Computed values

Q: What does hybrid DFT (HSE06) give for Nb3TeI7 (P3m1)?
A: The calculated minimum direct band gap is 1.17 eV.

Task: estimate the hybrid DFT (HSE06) result for NaMn2AuP2 (#107).
Answer: calculated minimum direct band gap 1.30 eV and crystallographic density Dx 4.98 g/cm3

Task: estimate the hybrid DFT (HSE06) result for AuInO2 (#194).
Answer: calculated minimum direct band gap 2.47 eV

Task: estimate the hybrid DFT (HSE06) result for Na4BiH (#36).
Answer: calculated minimum direct band gap 1.50 eV

Q: What does hybrid DFT (HSE06) give for TlBH4 (Pnma)?
A: The calculated minimum direct band gap is 4.54 eV.

Task: estimate the hybrid DFT (HSE06) result for Cs3P7 (P41).
Answer: calculated minimum direct band gap 3.14 eV

Q: What does hybrid DFT (HSE06) give for La2SnS5 (Pbam)?
A: The calculated minimum direct band gap is 0.73 eV.

Task: estimate the hybrid DFT (HSE06) result for AgAuS (#70).
Answer: calculated minimum direct band gap 2.12 eV and calculated band gap including spin-orbit coupling 1.06 eV

Task: estimate the HSE06+D3 result for aluminium sulfide (#9).
Answer: calculated minimum direct band gap 4.02 eV and crystallographic density Dx 2.42 g/cm3
In experiments on Al2S3 (phase not stated), the density is 2.33 g/cm³ (single crystal, X-ray density, X-ray diffraction). In experiments on Al2S3 (α, P61), the band gap is 4.1 eV (300 K).

Task: estimate the hybrid DFT (HSE06) result for SrZnGaP2 (#166).
Answer: calculated minimum direct band gap 1.00 eV

Q: What does hybrid DFT (HSE06) give for CaMgTe2 (Pmc21)?
A: The calculated minimum direct band gap is 2.16 eV.

Task: estimate the r2SCANh result for NaNbN2 (#166).
Answer: calculated minimum direct band gap 2.19 eV and crystallographic density Dx 5.05 g/cm3

Task: estimate the hybrid DFT (HSE06) result for BaCaGe (#62).
Answer: calculated minimum direct band gap 0.67 eV

Task: estimate the hybrid DFT (HSE06) result for thorutite (thorium titanate).
Answer: calculated minimum direct band gap 4.94 eV

Task: estimate the hybrid DFT (HSE06) result for hafnium oxysulfide (#198).
Answer: calculated minimum direct band gap 4.77 eV

Task: estimate the hybrid DFT (HSE06) result for PbSbO2Cl (Cmcm).
Answer: calculated minimum direct band gap 2.80 eV

Q: What does hybrid DFT (HSE06) give for stannite-type Cu2ZnSiTe4?
A: The calculated minimum direct band gap is 1.16 eV.
In the lab, it shows a band gap of 1.47 eV (tetragonal).

Task: estimate the hybrid DFT (HSE06) result for LiSrB3S6 (#9).
Answer: calculated minimum direct band gap 4.01 eV

Task: estimate the hybrid DFT (HSE06) result for Pb5O3(CO3)2 (#14).
Answer: calculated minimum direct band gap 4.05 eV

Q: What does hybrid DFT (HSE06) give for Li2Th(CN2)3 (#151)?
A: The calculated minimum direct band gap is 4.98 eV.

Q: What does hybrid DFT (HSE06) give for Ga2Sb2Te5 (R3m)?
A: The calculated minimum direct band gap is 0.74 eV.

Task: estimate the hybrid DFT (HSE06) result for CsSbO2 (#15).
Answer: calculated minimum direct band gap 3.44 eV

Q: What does DFT-PBEsol give for Li2Zn2Mo3N6 (#156)?
A: The calculated minimum direct band gap is 1.53 eV.

Q: What does DFT (r2SCAN) give for α-trisodium phosphate (spin polarisation off)?
A: The calculated minimum direct band gap is 5.08 eV.

Task: estimate the hybrid DFT (HSE06) result for HfSn2SeS5 (#156).
Answer: calculated minimum direct band gap 2.12 eV

Q: What does hybrid DFT (HSE06) give for alpha-manganese selenide (#225)?
A: The calculated minimum direct band gap is 3.07 eV.
Measurements on MnSe (F-43m) find a band gap of 3.4 eV (film).

Task: estimate the hybrid DFT (HSE06) result for Li2TiS3 (#15).
Answer: calculated minimum direct band gap 1.36 eV

Q: What does hybrid DFT (HSE06) give for K2TeF6 (P-3)?
A: The calculated minimum direct band gap is 4.85 eV.

Q: What does hybrid DFT (HSE06) give for Tl3(CO3)F (#160)?
A: The calculated minimum direct band gap is 3.29 eV.

Q: What does hybrid DFT (HSE06) give for Sc2SeS2 (#12)?
A: The calculated minimum direct band gap is 2.02 eV, the crystallographic density Dx is 3.48 g/cm3 and the energy relative to competing phases is 5 meV atom⁻¹.

Task: estimate the DFT-PBE result for Ir3InPbS2 (#166).
Answer: calculated minimum direct band gap 0.34 eV

Q: What does hybrid DFT (HSE06) give for CsYBeSe3 (#63)?
A: The calculated minimum direct band gap is 3.02 eV.